* AuPt5 (P-62m), in the unit cell of Pt5Cu: PBEsol mean nearest-neighbour distance 2.708 Å, average distance from the Au site to its 12 nearest neighbors 2.751 Å
* InTl2YCl6 (R3): PBEsol m_h* (harmonic average over directions) 0.926 m_e, Voigt–Reuss–Hill shear modulus 3.80 GPa, VRH-averaged elastic modulus E 10.61 GPa, c11 28.92 GPa, c12 22.50 GPa
* IrNaRb2Cl6 (Fm-3m): PBEsol enthalpy of formation -1.42 eV per atom
* RuPt (R-3m): PBEsol ρ(300 K) 11.3 uOhm cm
* palmierite-type Ba3Nb2O8 (R-3m), -0.8% biaxial strain in the (0001) plane: r2SCAN volume 17.2 Å^3/atom [experimental value: unstrained Ba3Nb2O8 (R-3m): volume = 17.29 Å³/atom (diffraction)]
* AlB2N2P (P3m1): HSE06+D3(BJ) enthalpy of formation -0.57 eV per atom
* Rb6H4IBr (C2/m): r2SCAN+rVV10 volume 32.3 Å^3/atom
* TaWMo4 (Cmmm): TM D(E) averaged from about 0.2 eV below to about 0.2 eV above E_F 0.476 states/eV per atom
* Ag2PdNiO4 (P2/m), under biaxial strain of +1% in the (001) plane: HSE06 calculated energy gap 1.11 eV
* TiHfSe4 (Pmn2_1): r2SCAN (remark: doubtful) CBM effective mass 0.61 m_e
* MoWTaTi (Pm): rev-vdW-DF2 D(E) averaged from about 0.2 eV below to about 0.2 eV above E_F 1.038 states/eV per atom, average electron speed at the Fermi level 3.935 10⁵ m/s
* TiZrCa2O6 (C2/m): r2SCAN CBM effective mass 0.87 m_e
* Sn2Ge5C (R3m): HSE03 volume 21.9 Å^3/atom
* Sc2Se (I4/mmm): HSE06 calculated energy gap 0.00 eV
* Cs2MoOBr5 (I4mm), +3% biaxial strain in the (001) plane: N12-SX magnetization M 0.11 μB per atom
* NiTiZr2 (P4/mmm): r2SCAN+rVV10 volume 18.0 Å^3/atom
* Al2GaScN4 (Cmmm), +2.4% uniaxial deformation along [100]: r2SCAN energy relative to the unstrained structure 6.262 meV/atom, σ_uniaxial (tensile > 0) 8.816 GPa
* CoSr2O3 (Immm), in the unit cell of Ca2CoO3: r2SCAN calculated energy gap 0.00 eV
* V3S3SeTe2 (Cm): TASK maximum spin magnetic moment on a single atom 1.338 μB
* MgCd2HgSe4 (Pmm2): HSE06 calculated E_g^dir 1.436 eV
* CoBaS2O8 (C2/m): HSE06 a 8.364 Å, lattice constant b 5.220 Å, c lattice constant 7.849 Å, mass per unit volume 3.777 g/cm^3, mean nearest-neighbour distance 1.621 Å, β angle of the conventional unit cell 94.93 °
* Ca2KCsSb2 (P4mm): DD-r2SCANH calculated energy gap 2.60 eV
* Pb3ZnSn2S6 (C2/m): PBEsol calculated energy gap 0.36 eV
* Al2ZnW (I-4m2), under 15 GPa: HISS (remark: without LO-TO splitting) top zone-centre optical mode 417 cm^-1
* Hg3MgSeTe2S (Pm): PBEsol B_0 43 GPa
* InKCs2Cl6 (R-3): r2SCAN volume 33.0 Å^3/atom
* VMoTe4 (P-6m2), -1.5% uniaxial deformation along [1-100]: HSE06 maximum spin magnetic moment on a single atom 1.441 μB
* Sn8S3Se4Te (R3m): HSE06 calculated E_g^dir 0.364 eV
* AgIr2Cu (P4/mmm): r2SCAN+rVV10 enthalpy of formation 0.42 eV per atom
* Cd4HgSe5 (R3m), at 8 GPa: DD-RSH-CAM calculated energy gap 1.52 eV
* Ra4SO3 (C2/m): r2SCAN one-third of the trace of the high-frequency dielectric tensor 4.235, zero-frequency electronic refractive index (directional average) 2.058
* Pb3Sn2GeTe6 (P1): HSE06 (remark: doubtful) m_h* (harmonic average over directions) 0.167 m_e